Simulation summary

Task: estimate the LDA result for TaNbCo2Si2 in P-4m2.
Answer: average volume per atom 14 Å³/atom

Q: What does vdW-DF3-opt2 give for Ni1 Pt1 Ru2 in Cmmm, no. 65?
A: The average volume per atom is 13 Å³/atom.

Task: estimate the PET-OMAD-S (machine-learned potential) result for Al5 Pt1 Ti1 in P4/mmm, no. 123.
Answer: average volume per atom 16 Å³/atom

Q: What does HSE06 give for Al1 Ga3 In1 N5 in R3m, no. 160?
A: The average volume per atom is 12 Å³/atom.

Task: estimate the revTPSS result for ordered Mg<sub>0.75</sub>Hg<sub>0.25</sub>O in Cmmm, no. 65.
Answer: average volume per atom 11 Å³/atom

Q: What does rVV10 give for alpha-GeSe in Pnma (-1% biaxial strain in the (001) plane)?
A: The average volume per atom is 25 Å³/atom.
Experiment gives unstrained GeSe (Pnma) a volume of 22.57 Å³/atom (diffraction).

Q: What does rVV10 give for In3Te4 in R-3m (+1.5% uniaxial strain along [1-100])?
A: The average volume per atom is 33 Å³/atom.

Q: What does Stillinger-Weber (force field) give for Cd4STe3 in Cm?
A: The average volume per atom is 31 Å³/atom.

Task: estimate the HSE06 result for η-Ti<sub>3</sub>N<sub>2</sub> in R-3m, no. 166.
Answer: average volume per atom 11 Å³/atom

Task: estimate the r²SCAN result for ordered Ga<sub>0.25</sub>Al<sub>0.75</sub>N in P-4m2, no. 115.
Answer: average volume per atom 11 Å³/atom

Task: estimate the MACE-MPA-0+D3(BJ) (machine-learned potential) result for O4 Sn1 Sr2 in Cmce, no. 64 (-2% (100) biaxial strain).
Answer: average volume per atom 15 Å³/atom

Task: estimate the HSE06 result for AlB2-type MgB<sub>2</sub>.
Answer: average volume per atom 10 Å³/atom
When it is measured, the volume is 9.68 Å³/atom (diffraction).

Task: estimate the PBEsol result for Ga7N3As4 in R3.
Answer: average volume per atom 17 Å³/atom

Task: estimate the optB88-vdW result for As1 Au1 Sr1 in P6<sub>3</sub>/mmc, no. 194.
Answer: average volume per atom 25 Å³/atom

Task: estimate the PBEsol result for PtPd2 in Cmcm.
Answer: average volume per atom 15 Å³/atom

Task: estimate the rVV10 result for Ge5 S5 Sn1 Te1 in P3m1, no. 156 (-2.4% (0001) biaxial strain).
Answer: average volume per atom 25 Å³/atom

Task: estimate the r²SCAN result for Co1 Si2 W1 Zr1 in I-4m2, no. 119 (-1.5% (110) biaxial strain).
Answer: average volume per atom 15 Å³/atom

Q: What does r²SCAN give for Ge1 O4 Zr1 in Cmmm, no. 65 (-2.25% strain applied along the [100] axis)?
A: The average volume per atom is 11 Å³/atom.
In the lab, unstrained Ge1 O4 Zr1 (I41/a) shows a volume of 10.41 Å³/atom (diffraction).

Q: What does PBEsol give for Lu5 O9 Y1 in P3m1, no. 156?
A: The average volume per atom is 13 Å³/atom.

Q: What does HSE06 give for Rb2SnMg2Te4 in C2/m?
A: The average volume per atom is 37 Å³/atom.

Q: What does HSE06 give for Cd1 Mg4 O6 Zn1 in Pm, no. 6?
A: The average volume per atom is 15 Å³/atom.

Task: estimate the r²SCAN result for Ag1 Al2 Au2 Sr1 in C2/m, no. 12.
Answer: average volume per atom 21 Å³/atom

Q: What does r²SCAN give for Cd4 Sn1 Te5 in I4/mmm, no. 139?
A: The average volume per atom is 29 Å³/atom.

Task: estimate the N12 result for Al1 Ir1 Ru1 Ta1 in R3m, no. 160.
Answer: average volume per atom 15 Å³/atom